Simulation summary

Ti₂₄CrAl₇ [#187] | r2SCAN | formation energy: -0.24 eV per atom
Ni₃SnTe₄ [#166] | r2SCAN+rVV10 | formation energy: -0.15 eV per atom
NaCoTaO₄ [#91] | r2SCAN+U | formation energy: -2.42 eV per atom
InTiO [#1] | r2SCAN | formation energy: -1.81 eV per atom
Sc₂MgGeP₄ [#6] | r2SCAN+rVV10 | formation energy: -1.00 eV per atom
Cs₁₅NaAu₁₆ [#225] | r2SCAN | formation energy: -0.35 eV per atom
Fe₃V₂O₈ [#36] | HSE06 | formation energy: -2.12 eV per atom
Ca₃TiOS₄ [#2] | r2SCAN | formation energy: -2.38 eV per atom
ZnIn₂As₂Te [#9] | r2SCAN | formation energy: -0.43 eV per atom
ScSbF₆ [#7] | r2SCAN+rVV10 | formation energy: -3.32 eV per atom
La4AsO2 [R-3m] | r2SCAN+rVV10 | formation energy: -2.19 eV per atom
MoFe₃Al₈ [#123] | r2SCAN | formation energy: -0.20 eV per atom
SrHfN2 [P4/nmm] | r2SCAN | formation energy: -1.62 eV per atom
TlOsO₃ [#194] | r2SCAN | formation energy: -0.98 eV per atom
LaScHfO₅ [#19] | r2SCAN | formation energy: -3.71 eV per atom
lanthanum orthoferrite (LaFeO₃) | HSE06 | formation energy: -2.73 eV per atom; vs experimental value: formation enthalpy -1374 kJ/mol (298 K)